First-principles data

V$_3$HfSi$_8$ (Amm2) (uniaxial strain ε = -1.5% along [001]) was studied in PBEsol, where its maximum first-shell Hf–neighbour separation r$_{max}$ equals 2.819 Å and its mean strain normal to the load axis equals 0.406 %.

ZrHf3O8 (C222) (-1% biaxial strain in the (010) plane) was studied in PBEsol, where its maximum first-shell O–neighbour separation r$_{max}$ equals 2.152 Å and its perpendicular strain ε$_⊥$ along the (010) normal equals 1.332 %.

AlTa$_2$Ge (Immm) (in the Ta$_2$SiGe lattice) was studied in r²SCAN, where its electronic density of states near the Fermi level (within about 0.2 eV) equals 0.408 states/eV per atom and its average Fermi velocity equals 6.180 10⁵ m/s.

TiTaGe2 (Amm2) was studied in PBEsol (remark: without LO-TO splitting), where its maximum zone-center phonon frequency (no LO-TO splitting) equals 314 cm-1.

Ga (Cmce) was studied in LDA, where its electronic density of states near the Fermi level (within about 0.2 eV) equals 0.215 states/eV per atom and its average Fermi velocity equals 8.037 10⁵ m/s.

Within PBEsol, CuNi3 (I4/mmm) (at 6 GPa) is found to have a volume of 10.3 Å^3/atom.

Within PBE, ordered WS$_{0.25}$Se$_{1.75}$ (P3m1) (-1.2% biaxial strain parallel to (0001)) is found to have a hole conductivity effective mass (directional harmonic mean) of 1.040 m_0.

Within HSE06, TaY$_2$AsO$_8$ (Cm) (-1% biaxial strain parallel to (100)) is found to have a theoretical energy band gap of 4.36 eV.

Within PBE, Cu2GaAlO4 (P-3m1) is found to have a wavenumber of the lowest-lying optical phonon at the Brillouin zone centre (negative if imaginary) of 60.99 cm-1 and a direction-averaged optical dielectric constant of 5.643.

WMoS4 (P-6m2) (+3% biaxial strain in the (0001) plane) was studied in GFN1-xTB (tight binding) (remark: doubtful: it relaxed to a cell whose proportions differ from the given one's by over 8%), where its theoretical minimum direct band gap equals 0.827 eV. When unstrained WMoS4 (alloy, P63/mmc) is measured, the smallest direct gap is 1.85 eV (photoluminescence).

Y6ScGaN8 (C2/m) was studied in SevenNet-l3i5 (machine-learned potential), where its G$_{VRH}$ equals 92.40 GPa, its E$_{Hill}$ equals 233.6 GPa, its VRH Poisson's ratio equals 0.264, its isotropic aggregate V$_P$ equals 7.105 km s⁻¹, its shear sound speed (polycrystalline) equals 4.021 km s⁻¹ and its Debye temperature (elastic) equals 555.0 K.

Within PBE, InCuNaS$_3$ (Imm2) is found to have a cell length a of 3.706 Å, a cell parameter along the b axis of 4.572 Å, a cell parameter along the c axis of 14.37 Å, a density ρ of 4.059 g/cm^3 and a mean NN distance of 2.430 Å.

Sn$_3$TiS$_8$ (R$\bar{3}$m) (uniaxial strain ε = +1% along [11$\bar{2}$0]) was studied in LDA, where its theoretical energy band gap equals 0.34 eV.

O3-RhNaO$_2$ was studied in r²SCAN, where its volume equals 10.7 Å^3/atom. When it is measured, the volume is 10.75 Å³/atom (diffraction).

Within PET-MAD-S 1.6 (machine-learned potential), TiZr$_3$Hf$_2$N$_6$ (Cm) (+1.5% biaxial strain parallel to (001)) is found to have a volume of 11.8 Å^3/atom.

6H-SiC (P63mc) was studied in PBE (remark: without LO-TO splitting), where its maximum zone-center phonon frequency (no LO-TO splitting) equals 921 cm-1. When SiC (3C (zinc blende), F-43m) is measured, the highest zone-centre phonon is 797.5 cm⁻¹ (292 K, FTIR reflectance).

cubic CsCdCl3 (Pm-3m) was studied in r²SCAN, where its VRH Poisson's ratio equals 0.293, its isotropic aggregate V$_P$ equals 3.829 km s⁻¹, its shear sound speed (polycrystalline) equals 2.072 km s⁻¹ and its Debye temperature (elastic) equals 223.6 K.

BaPbZr2O6 (Pmm2) (-3% biaxial strain in the (001) plane) was studied in vdW-DF, where its volume equals 15.3 Å^3/atom.

L11 CuPt (-0.5% biaxial strain parallel to (0001)) was studied in PBEsol (remark: doubtful), where its electronic density of states near the Fermi level (within about 0.2 eV) equals 0.415 states/eV per atom.

Within LDA, ordered Sc$_{0.75}$In$_{0.25}$N (R$\bar{3}$m) is found to have a formation energy per atom of -1.72 eV atom⁻¹.

yttrium fluoride (P$\bar{3}$m1) (under 12 GPa) was studied in PBEsol, where its static ε$_r$ equals 9.2. Experiment gives YF3 (Pnma) at ambient pressure a static permittivity of 8.573 (along a, 295 K, polarized infrared reflectance).

ordered Hf$_{0.625}$Zr$_{0.375}$N (Cm) (uniaxial strain ε = -1% along [010]) was studied in PET-OMAD-S (machine-learned potential), where its elastic strain energy equals 1.121 meV atom⁻¹ and its stress along the uniaxial loading direction (positive for tension) equals -3.178 GPa.

Within PBE, Ni$_3$PtFe$_8$ (P$\bar{3}$m1) is found to have an electronic density of states near the Fermi level (within about 0.4 eV) of 1.094 states/eV per atom, a degree of spin polarisation around E$_F$ of -46.95 % and a maximum local spin moment of 2.680 Bohr magnetons.

ordered Mg$_{0.75}$Hg$_{0.25}$Se (Pm) was studied in PET-OMat-S+D3(BJ) (machine-learned potential) (remark: without LO-TO splitting), where its maximum zone-center phonon frequency (no LO-TO splitting) equals 305 cm-1.